DFT results

When C₁₈H₁₆N₂O₄ (space group P1̄, no. 2) (-1% (100) biaxial strain) is calculated with HSE06+D3, the cell volume per atom is 9.4 Å^3/atom. Measurements on unstrained C18H16N2O4 (P-1) find a volume of 9.92 Å³/atom (293 K, diffraction).
When HgZn₃SSe₃ (space group Cm, no. 8) is calculated with Stillinger-Weber (force field), the cell volume per atom is 23.3 Å^3/atom.
When Cd₄Sn₃S₇ (space group Imm2, no. 44) is calculated with PET-OMAD-S (machine-learned potential), the cell volume per atom is 21.3 Å^3/atom.
When Y₆MoO₁₂ (space group R3̄, no. 148) is calculated with GGA-PBEsol, the cell volume per atom is 13.2 Å^3/atom.
When SrNiP₆ (space group C2/m, no. 12) is calculated with WC, the cell volume per atom is 19.0 Å^3/atom.
We ran rev-vdW-DF2 on Cl (space group P21/c) and found that its cell volume per atom is 26.3 Å^3/atom. Experiment gives Cl (Cmce) a volume of 28.86 Å³/atom (113 K, diffraction).
When Cd₂Hg₅S₇ (space group R3m, no. 160) is calculated with PET-OMat-S (machine-learned potential), the cell volume per atom is 26.8 Å^3/atom.
When MgHgMn₂Te₄ (space group R3m, no. 160) is calculated with GGA-PBEsol (remark: not the ground state), the cell volume per atom is 32.2 Å^3/atom.
We ran GGA-PBEsol on Hf4Fe4Cu2Rh2AlIn3 (space group Fmm2) (-1% biaxial strain in the (001) plane) and found that its cell volume per atom is 15.0 Å^3/atom.
When PuOs2 (space group P63/mmc) is calculated with MACE-MPA-0 (machine-learned potential), the cell volume per atom is 17.9 Å^3/atom. Experiment gives PuOs2 (Fd-3m) a volume of 17.79 Å³/atom (diffraction).
We ran GGA-PBEsol on TaAg₃ (space group P4/nmm, no. 129) and found that its cell volume per atom is 16.8 Å^3/atom.
When C10H8Br2F2N2Ni (space group P-1) (at 0.5 GPa) is calculated with rVV10, the cell volume per atom is 11.4 Å^3/atom.
We ran GGA-PBEsol on TiAg₆Al₅ (space group Cmmm, no. 65) (+0.5% (001) biaxial strain) and found that its cell volume per atom is 16.2 Å^3/atom.
When ScAuPb₅ (space group P4/mmm, no. 123) is calculated with GGA-PBEsol, the cell volume per atom is 27.4 Å^3/atom.
When NaLi2AcP2 (space group P-3m1) (+0.8% uniaxial strain along [0001]) is calculated with GGA-PBEsol, the cell volume per atom is 19.9 Å^3/atom.
When AgIrRh₄Ni₂Al₈ (space group Imm2, no. 44) is calculated with PET-OMat-S (machine-learned potential), the cell volume per atom is 13.6 Å^3/atom.
We ran PET-OMAD-S+D3(BJ) (machine-learned potential) on Hg₂Mg₄SeTe₅ (space group P3m1, no. 156) and found that its cell volume per atom is 31.3 Å^3/atom.
We ran r2SCAN meta-GGA on Ge₆SSe₃Te₂ (space group P3m1, no. 156) and found that its cell volume per atom is 24.6 Å^3/atom.
We ran GGA-PBEsol on Cd₄Zn₄Se₇Te (space group Pmm2, no. 25) and found that its cell volume per atom is 25.9 Å^3/atom.
When Ti₃GeSi₅ (space group I4mm, no. 107) is calculated with GGA-PBEsol, the cell volume per atom is 14.3 Å^3/atom.
We ran HSE06 hybrid DFT on VIrRhCo (space group Pmmm, no. 47) (under 8 GPa pressure) and found that its cell volume per atom is 12.2 Å^3/atom.
When PtAgCu₂Al₆ (space group P3m1, no. 156) is calculated with TM, the cell volume per atom is 15.5 Å^3/atom.
We ran SevenNet-l3i5 (machine-learned potential) on Ta₂MoO₈ (space group Cmm2, no. 35) (+0.8% (100) biaxial strain) and found that its cell volume per atom is 14.4 Å^3/atom.
When WTeO₆ (space group Cmmm, no. 65) (-0.8% (100) biaxial strain) is calculated with PET-MAD-S 1.6 (machine-learned potential), the cell volume per atom is 14.5 Å^3/atom.
We ran Stillinger-Weber (force field) on Cd₂Zn₃Se₅ (space group I4̄m2, no. 119) (+3.6% (001) biaxial strain) and found that its cell volume per atom is 25.5 Å^3/atom.
We ran PET-OMAD-S (machine-learned potential) on Cu₆PbWS₈ (space group F4̄3m, no. 216) and found that its cell volume per atom is 19.6 Å^3/atom.
We ran EAM (force field) on Ta₄Co₃ (space group P6/mmm, no. 191) and found that its cell volume per atom is 15.0 Å^3/atom.
When Y₃PdNiCuIn₃ (space group P6̄, no. 174) is calculated with r2SCAN meta-GGA, the cell volume per atom is 20.9 Å^3/atom.
When InGa₂Al₂P₅ (space group I4̄m2, no. 119) is calculated with PET-OMat-S (machine-learned potential), the cell volume per atom is 21.9 Å^3/atom.
We ran MACE-MPA-0 (machine-learned potential) on In₂Al₂PAs₃ (space group Cmm2, no. 35) (-3% (001) biaxial strain) and found that its cell volume per atom is 24.9 Å^3/atom.
When Cd₂LaRh (space group Cmcm, no. 63) (+1% uniaxial strain parallel to [010]) is calculated with PET-OMAD-S (machine-learned potential) (remark: doubtful: it relaxed to a cell whose proportions differ from the given one's by over 8%), the cell volume per atom is 21.9 Å^3/atom.
When thiourea phase I (CH₄N₂S) (under 4 GPa pressure) is calculated with r2SCAN+D3(BJ), the cell volume per atom is 8.7 Å^3/atom.